Computed values

According to r2SCAN meta-GGA, Al2Mg2N4Sr (No. 8) (remark: without LO-TO splitting) has a highest phonon wavenumber at q = 0 (without LO–TO splitting) of 775 1/cm. At the r²SCAN+U level, BaMn2O4 (No. 11) (remark: without LO-TO splitting) shows a highest phonon wavenumber at q = 0 (without LO–TO splitting) of 635 1/cm. According to r2SCAN meta-GGA, CaHf2WO8 (Cmmm) (remark: without LO-TO splitting) has a highest phonon wavenumber at q = 0 (without LO–TO splitting) of 879 1/cm. In experiments on Cu2ZnSnS4 (I-4), the highest zone-centre phonon is 352 cm⁻¹ (single crystal, polarised Raman scattering). At the r2SCAN meta-GGA level, Cu2ZnSnS4 (I-42m) (remark: without LO-TO splitting) shows a highest phonon wavenumber at q = 0 (without LO–TO splitting) of 349 1/cm. In the lab, Cs2P3 (Fmmm) shows a highest zone-centre phonon of 507 cm⁻¹ (Raman and IR spectra). According to r²SCAN+rVV10, Cs2P3 (Fmmm) (remark: has imaginary modes; without LO-TO splitting) has a highest phonon wavenumber at q = 0 (without LO–TO splitting) of 524 1/cm. According to r2SCAN meta-GGA, SrYSi4N7 (P63mc) (remark: has imaginary modes; without LO-TO splitting) has a highest phonon wavenumber at q = 0 (without LO–TO splitting) of 1064 1/cm. According to r2SCAN meta-GGA, BaO4Sn3 (No. 190) (remark: without LO-TO splitting) has a highest phonon wavenumber at q = 0 (without LO–TO splitting) of 629 1/cm. At the r2SCAN meta-GGA level, AsBaGaO (No. 186) (remark: without LO-TO splitting) shows a highest phonon wavenumber at q = 0 (without LO–TO splitting) of 637 1/cm. At the r2SCAN meta-GGA level, Mg2Rh (No. 139) (remark: without LO-TO splitting) shows a highest phonon wavenumber at q = 0 (without LO–TO splitting) of 336 1/cm. At the r²SCAN+rVV10 level, LaRbS4Sn (No. 11) (remark: has imaginary modes; without LO-TO splitting) shows a highest phonon wavenumber at q = 0 (without LO–TO splitting) of 386 1/cm. According to r2SCAN meta-GGA, BaZn2Hf2O7 (I4/mmm) (remark: has imaginary modes; without LO-TO splitting) has a highest phonon wavenumber at q = 0 (without LO–TO splitting) of 719 1/cm. According to r²SCAN+U, FeNi2O12P3Sr (No. 74) (remark: without LO-TO splitting) has a highest phonon wavenumber at q = 0 (without LO–TO splitting) of 1115 1/cm. According to r2SCAN meta-GGA, ε-Ag2V4O11 (C2/m) (remark: without LO-TO splitting) has a highest phonon wavenumber at q = 0 (without LO–TO splitting) of 1015 1/cm. At the r2SCAN meta-GGA level, MnSe4Zn3 (No. 121) (remark: without LO-TO splitting) shows a highest phonon wavenumber at q = 0 (without LO–TO splitting) of 230 1/cm. At the r²SCAN+U level, CoO6U2 (No. 150) (remark: without LO-TO splitting) shows a highest phonon wavenumber at q = 0 (without LO–TO splitting) of 738 1/cm. At the r2SCAN meta-GGA level, Sr5Ca3Si4 (Pm) (remark: without LO-TO splitting) shows a highest phonon wavenumber at q = 0 (without LO–TO splitting) of 247 1/cm.